Calculated properties

PBEsol+DMFT predicts that HfCoSn [P-62m, no. 189] has a largest long-lived d-shell local moment in the paramagnetic state of 0.200 Bohr magnetons, a largest equal-time local magnetic moment of any d shell of 1.433 Bohr magnetons and a quasiparticle mass renormalization of 1.307.

r²SCAN+D3(BJ)-ATM gives C6H3F3 [C2/c, no. 15] (at 3 GPa) a volume of 9 A^3/atom. When C6H3F3 (C2/c) at ambient pressure is measured, the volume is 11.65 Å³/atom (233 K, diffraction).

PET-OMAD-S (machine-learned potential) gives AuZnInSe3 [Cc, no. 9] (P1 site ordering, fraction of unlike pairs = 71%) a maximum zone-centre vibrational frequency of the computational cell of 225.1 1/cm and a relative energy vs. Cm ordering of -0.084 meV atom⁻¹.

r2SCAN gives Mg2Zn5S5Se2 [Cm] a ΔH_f of -1.1 eV atom⁻¹.

LDA gives NbGe7C8 [P3m1, no. 156] (at the lattice parameters of NbSi7C8) a density of states within about 0.4 eV of the Fermi energy of 0.118 states/eV per atom.

vdW-DF2 predicts that PWO [I41/amd, no. 141] has a lowest Γ-point phonon frequency excluding acoustic modes (imaginary reported as negative) of 41.81 1/cm.

r2SCAN gives La4SeS3O4 [Cm, no. 8] (at 2 GPa) a theoretical VBM–CBM gap of 1.5 eV.

r²SCAN+D3(BJ) predicts that Ga5Al3Se5S3 [P3m1, no. 156] (at 4.5 GPa) (remark: doubtful) has a CBM effective mass of 0.72 m_0.

HSE06 predicts that Fe5Ru4Si3 [Imm2, no. 44] (at the lattice parameters of Fe5Co4Si3) has a density of states within about 0.4 eV of the Fermi energy of 0.192 states/eV per atom, a spin polarization around the Fermi energy of 3.26 % and a max. atomic spin moment m_s of 3.296 Bohr magnetons.

WC gives Au2Ag6As [Immm, no. 71] a density of states within about 0.2 eV of the Fermi energy of 0.301 states/eV per atom.

r2SCAN predicts that FeIn2SnO6 [R-3, no. 148] (ferromagnetic (10-10) sheets with alternating magnetization) has a volume of 13 A^3/atom.

rev-vdW-DF2 predicts that Sc2Si4O11 [P-1, no. 2] (+1.6% strain along [100], no Poisson relaxation) has a theoretical smallest direct gap of 4.131 eV.

PBEsol predicts that CdSnSTe [Cm] (at 4.5 GPa) has a volume of 23 A^3/atom.

r2SCAN predicts that CoPd5 [Cmmm, no. 65] has a d_max from Co to its first coordination shell of 2.733 Å.

PBEsol predicts that ScCr2B6 [P6/mmm, no. 191] has a magnetic moment per atom of 0.2 μ_B/atom.

LDA gives CrFe5Tl2 [I4/mmm, no. 139] a density of states within about 0.2 eV of the Fermi energy of 1.018 states/eV per atom, a spin polarization around the Fermi energy of -2.82 % and a max. atomic spin moment m_s of 2.258 Bohr magnetons.

rVV10 predicts that UGeS [P4/nmm, no. 129] has a magnetic moment per atom of 0.7 μ_B/atom.

HSE12 predicts that La12AlSn3 [P4/mmm, no. 123] has a theoretical VBM–CBM gap of 0.0 eV.

PBEsol gives CaEu2Al6Ge6 [P-31m, no. 162] a density of states within about 0.4 eV of the Fermi energy of 1.062 states/eV per atom, a spin polarization around the Fermi energy of 87.12 % and a max. atomic spin moment m_s of 6.511 Bohr magnetons.

PBEsol+DMFT predicts that Pd2Ge [P63/mmc, no. 194] has a theoretical VBM–CBM gap of 0.0 eV.

PET-MAD-S 1.6 (machine-learned potential) predicts that K5H4Cl [R-3m, no. 166] has a volume of 24 A^3/atom.

SOGGA predicts that zinc metasilicate [Pmma, no. 51] (remark: doubtful: it includes the strain energy of another functional's geometry) has a ΔH_f of -2.2 eV atom⁻¹. In the lab, ZnSiO3 (phase not stated) shows a formation enthalpy of -1232 kJ/mol (298 K).

HSE12 predicts that CaAu2Sn7 [I4/mmm, no. 139] has a density of states within about 0.2 eV of the Fermi energy of 0.383 states/eV per atom.

PET-MAD-S 1.6 (machine-learned potential) gives NaHgF3 [R3c, no. 161] a ΔH_f of -2.1 eV atom⁻¹.